| Compound | Symmetry | Case | Functional | Calculated widest gap near the Fermi level [eV] | Calculated gap between filled and empty levels [eV] | expt. |
|---|---|---|---|---|---|---|
| W2Mo2SSe7 | Cm | - | DFT (LDA) | 0.765 | 0.765 | - |
| In₄AsP₃ | P4̄3m | neutral phosphorus vacancy (V_P), 32-atom host supercell | DFT (PBE) | 0.208 | 0.000 | - |
| CuPt-ordered InAlP2 | R3m | Sn substituting for Al, 14.3% Sn | DFT (PBEsol) | 1.070 | 0.000 | In0.5Al0.5P (zincblende random alloy, F-43m): smallest direct gap 2.6 eV (film, low-temperature optical absorption) |
| NaLaO₂ | I4₁/amd | sodium-site cadmium (Cd_Na), 1 in every 8 substituted | DFT (PBE) | 1.766 | 0.000 | - |